With HSE, we obtain for In$_{2}$ZrSe$_{3}$ (P2$_{1}$/m) ((010) in-plane biaxial strain of +2.4%, no out-of-plane cell relaxation) a calculated energy gap of 0.58 eV.
Calculations on ordered Zr$_{0.2}$Ti$_{0.8}$N (I4/mmm) with TM yield a calculated energy gap of 0.00 eV.
Calculations on Fe2Au5Si (Pbam) (on the lattice of Fe2Rh5Si) with HSE yield a calculated energy gap of 0.00 eV.
Calculations on Y$_{3}$TaSe$_{7}$ (Cmcm) with r²SCAN-L yield a calculated energy gap of 0.66 eV.
Calculations on Mg2PdGaO6 (R3) with SCAN yield a calculated energy gap of 0.00 eV.
When BiInSe3 (alloy, R-3m) is measured, the band gap is 0.85 eV (film, optical). With HSE06+D3, we obtain for BiInSe3 (R3m) a calculated energy gap of 1.32 eV.
With evGW0@PBEsol, we obtain for Ba$_{4}$Zn$_{2}$PNAs$_{2}$ (Pm) (ε$_{biax}$ = -1.5% in the (001) plane) (remark: doubtful: the step to a band edge, which was taken from another method's bands, may not hold here) a calculated energy gap of 1.00 eV.
Calculations on Ir$_{3}$Co (I4/mmm) (uniaxially strained by -1% along [001]) with GGA-PBEsol yield a calculated energy gap of 0.00 eV.
Calculations on Al$_{4}$N$_{3}$P (Cm) with HSE yield a calculated energy gap of 1.24 eV.
Calculations on La$_{3}$Au$_{3}$Bi$_{4}$ (I$\bar{4}$3d) with HSE yield a calculated energy gap of 0.76 eV.
Calculations on Ti$_{2}$Cu$_{3}$ (P4/nmm) (ε$_{biax}$ = +2.4% in the (001) plane) with r²SCAN yield a calculated energy gap of 0.00 eV.
In the lab, SnS2 (berndtite, P-3m1) shows a band gap of 2.1 eV. With DFT-LDA, we obtain for SnS2 (R-3m) a calculated energy gap of 1.32 eV.
Calculations on ordered Zr$_{2}$Zn$_{0.5}$Cd$_{0.5}$ (P4/nmm) with mBEEF yield a calculated energy gap of 0.00 eV.
With GAM, we obtain for Cu2ZnSnS4 (Pmn21) a calculated energy gap of 0.49 eV.
Calculations on Na4SrCSe (P-6m2) with GGA-PBEsol yield a calculated energy gap of 0.00 eV.
With DFT-LDA, we obtain for ordered MgZnSi$_{0.5}$Ge$_{0.5}$O$_{4}$ (Cm) (at 12 GPa) a calculated energy gap of 2.25 eV.
With MS-PBEl, we obtain for AuZn$_{2}$ (Immm) a calculated energy gap of 0.00 eV.
Calculations on TiRh$_{2}$Al (Fm$\bar{3}$m) (same cell size and shape as TiCo$_{2}$Al) with LAK yield a calculated energy gap of 0.00 eV.
Calculations on Sc$_{2}$CuIn$_{3}$ (P3m1) with GGA-PBEsol yield a calculated energy gap of 0.00 eV.
Calculations on C4H8I4Sn (P-421c) with HSE06+D3 yield a calculated energy gap of 4.23 eV.
With HISS, we obtain for Ba2PtCu (R3m) a calculated energy gap of 0.00 eV.
With HSE, we obtain for IrRh6Cd (P4/mmm) (on the lattice of IrRh6Zn) a calculated energy gap of 0.00 eV.
With DD-RSH-CAM, we obtain for ordered Cs$_{0.5}$K$_{0.5}$CaSb (P4mm) a calculated energy gap of 2.42 eV.
With HSE, we obtain for LiCa$_{2}$AgCl$_{6}$ (R3) a calculated energy gap of 5.27 eV.